Computed values

Task: estimate the PBE+D3(BJ) result for In3GaSe3S [P3m1] (+1.2% biaxial strain in the (0001) plane).
Answer: lowest optical phonon at the zone centre (negative if imaginary) 20.26 cm⁻¹

Task: estimate the HSE06@PBE result for a 2D slab of magnesium tin sulfide MgSnS2.
Answer: calculated band gap 2.2 eV

Q: What does GGA-PBE give for TiSiO4 [F-43m]?
A: The mean electron effective mass is 3.76 electron masses.

Q: What does rVV10 give for trigonal ordered W0.25Mo0.75Se0.5Te1.5 [P3m1, #156] (uniaxial [0001] strain of +1.5%, laterally clamped)?
A: The calculated band gap is 0.3 eV.

Q: What does PET-OMAD-S (machine-learned potential) give for hexagonal ordered Si0.5Ge0.5 [P6_3mc, #186] (under biaxial strain of -4.5% in the (11-20) plane)?
A: The energy relative to the unstrained cell is 41.43 meV/atom and the mean in-plane stress, positive in tension is -6.740 GPa.

Task: estimate the r²SCAN result for NiPtAg2Cu4 [P4/mmm].
Answer: density of states within about 0.4 eV of the Fermi level 0.382 states/eV per atom

Q: What does GGA-PBE give for 3R-silver nickelate (-2.4% uniaxial strain parallel to [11-20])?
A: The net magnetic moment is 0.2 μB per atom.

Task: estimate the GGA-PBEsol result for rhombohedral ordered MgS0.5Se0.5 [R3m, #160].
Answer: volume 24 Å³ per atom

Q: What does GGA-PBEsol give for spinel cadmium indate [Fd-3m, #227]?
A: The lowest optical phonon at the zone centre (negative if imaginary) is 81.41 cm⁻¹ and the birefringence (extraordinary less ordinary index) is 0.000.

Q: What does GGA-PBEsol give for trigonal ordered Cd0.5Hg0.5BeS2 [P3m1, #156] (+0.75% uniaxial strain parallel to [0001]) (remark: doubtful)?
A: The mean electronic relative permittivity is 6.917.

Q: What does GGA-PBEsol give for alumotantite (aluminum tantalate) (under biaxial strain of -0.5% in the (001) plane)?
A: The volume is 10 Å³ per atom.
Experiment gives unstrained AlTaO4 (Pbcn) a volume of 10.06 Å³/atom (diffraction).

Q: What does vdW-DF-cx give for monoclinic intermetallic AgInCuSn [Pm, #6]?
A: The calculated band gap is 0.0 eV.

Q: What does PET-OMat-S (machine-learned potential) give for hexagonal tantalum molybdenum nitride TaMoN2 [P-6m2, #187] (remark: without LO-TO splitting)?
A: The highest zone-center phonon frequency is 598 cm⁻¹.

Q: What does GGA-PBEsol give for tetragonal ruthenium palladium germanide RuPdGe [P4/nmm, #129] (+3% equibiaxial strain in (001), other strain components zero)?
A: The density of states within about 0.2 eV of the Fermi level is 1.384 states/eV per atom and the largest spin moment on one atom is 0.000 μB.

Q: What does r²SCAN give for trigonal AsCdClHg [P3m1, #156] (at 1 GPa)?
A: The density of states within about 0.2 eV of the Fermi level is 0.136 states/eV per atom.

Task: estimate the GGA-PBEsol result for orthorhombic intermetallic Cu3Ag3Sn2 [Pmm2, #25] (under biaxial strain of +1% in the (001) plane).
Answer: lattice constant a 4.519 Å, lattice constant b 5.867 Å, lattice constant c 4.903 Å, density 9.601 g/cm³, mean distance to the nearest neighbour 2.754 Å and shortest distance from Ag to its first shell of neighbours 2.764 Å

Q: What does GGA-PBEsol give for trigonal gallium aluminum arsenide GaAl2As3 [P3m1, #156] (+2.4% equibiaxial strain in (0001), other strain components zero) (remark: without LO-TO splitting)?
A: The highest zone-center phonon frequency is 355 cm⁻¹.

Q: What does GGA-PBE give for Ti4ZnGaC2 [P-6m2]?
A: The formation energy is -0.7 eV per atom.

Task: estimate the PET-OMAD-S (machine-learned potential) result for alpha-alumina (at 7.5 GPa).
Answer: enthalpy relative to the C2/m structure -73.98 meV/atom

Q: What does HSE06@PBE give for zinc-blende GaN [F-43m]?
A: The calculated band gap is 3.0 eV.
In experiments on GaN (F-43m), the band gap is 3.3 eV (cubic).

Q: What does PET-OMat-S (machine-learned potential) give for rhombohedral As3BiMg6 [R-3m, #166]?
A: The lowest optical phonon at the zone centre (negative if imaginary) is -60.73 cm⁻¹.

Task: estimate the GGA-PBE result for orthorhombic magnesium cobaltite [Pmmn, #59] (under biaxial strain of -1.2% in the (100) plane).
Answer: mean electron effective mass 1.08 electron masses

Task: estimate the RPBE result for Pd4GeSi3 [Pm] (remark: doubtful: it includes the strain energy of another functional's geometry).
Answer: formation energy -0.4 eV per atom

Q: What does PET-OMAD-S (machine-learned potential) give for cubic SrHfO3 [Pm-3m]?
A: The volume is 14 Å³ per atom.